First-principles data

tetragonal Ca2IrO4 (I4/mmm)
functional: r²SCAN
remark: doubtful: the cells may be in different spin or electronic states, so their differences needn't come from the stated change
average DOS within approximately ±0.2 eV of the Fermi level: 0.487 states/eV per atom
shear modulus (VRH average): 56.58 GPa
Hill-averaged Young's modulus: 152.3 GPa
C11: 260.6 GPa
C12: 171.7 GPa

tetragonal MgPd5Sn (P4/mmm)
functional: HSE
average DOS within approximately ±0.2 eV of the Fermi level: 0.365 states/eV per atom
shear modulus (VRH average): 44.98 GPa
Hill-averaged Young's modulus: 121.0 GPa
C11: 170.3 GPa
C12: 100.2 GPa
C13: 116.9 GPa

orthorhombic PtNi (Pmmn)
functional: r²SCAN
average DOS within approximately ±0.2 eV of the Fermi level: 1.121 states/eV per atom
Fermi-surface average of vF: 3.205 10⁵ m/s
spin polarization near the Fermi level: -73.21 %
shear modulus (VRH average): 74.05 GPa
Hill-averaged Young's modulus: 200.8 GPa
largest on-site spin moment: 0.916 μB
measured: Ni0.5Pt0.5 (alloy, Fm-3m): ordered moment = 0.28 μB (for Ni, magnetic diffuse neutron scattering)

hexagonal Mn4GeC2As (P-6m2)
functional: HSE
average DOS within approximately ±0.2 eV of the Fermi level: 0.379 states/eV per atom
spin polarization near the Fermi level: 13.33 %
largest on-site spin moment: 3.713 μB